Calculated properties

Q: What does r2SCAN give for MgMnTiS4 (Imma) (remark: the magnetic order is undecided)?
A: The net magnetic moment μ is 0.7 Bohr magnetons per atom.

Task: estimate the r2SCAN+rVV10 result for KAgSe (P4/nmm).
Answer: mass per unit volume 4.92 g/cm³ and cohesion energy 3.06 eV/atom
Measurements on it find a density of 4.84 g/cm³ (PbFCl type, X-ray density, X-ray diffraction).

Q: What does r2SCAN give for hexagonal In2 Pt3 (P63/mmc)?
A: The compression modulus is 145 GPa.

Q: What does HSE06 give for orthorhombic O3 Ru1 Y1 (Pnma)?
A: The computed minimum direct energy gap is 1.83 eV.
Measurements on O3 Ru1 Y1 (Pnma) find a band gap of 0.07 eV (temperature dependence of resistivity).

Q: What does r2SCAN give for the (111) surface plane of orthorhombic Fe3 Pd13 (Amm2)?
A: The surface energy γ is 1.6 J/m2.

Q: What does r2SCAN+rVV10 give for triclinic As2 Cd1 Ge1 K1 (P-1)?
A: The modulus of rigidity (G) is 18 GPa and the tensile modulus is 46 GPa.

Q: What does r2SCAN give for CeMn4Al8 (I4/mmm)?
A: The mean atomic volume is 16 Å³/atom.

Q: What does r2SCAN give for tetragonal Cr1 Ga1 Ni14 (P4/mmm)?
A: The computed bandgap energy is 0.0 eV.

Task: estimate the HSE06 result for TlBS2 (R-3m).
Answer: computed bandgap energy 2.4 eV

Q: What does HSE06 give for monoclinic bismuth diselenide (BiSe2) (C2/m)?
A: The computed bandgap energy is 1.3 eV.

Q: What does r2SCAN give for monoclinic N6 U1 Y5 (C2/m)?
A: The mass per unit volume is 7.30 g/cm³, the ΔE vs. competing phases is -11 meV/atom, the cohesion energy is 6.48 eV/atom and the DOS at EF is 0.33 per eV per atom.

Q: What does HSE06 with spin-orbit coupling give for tetragonal Cd1 Ge1 S4 Tl2 (I-42m)?
A: The computed bandgap energy is 1.2 eV.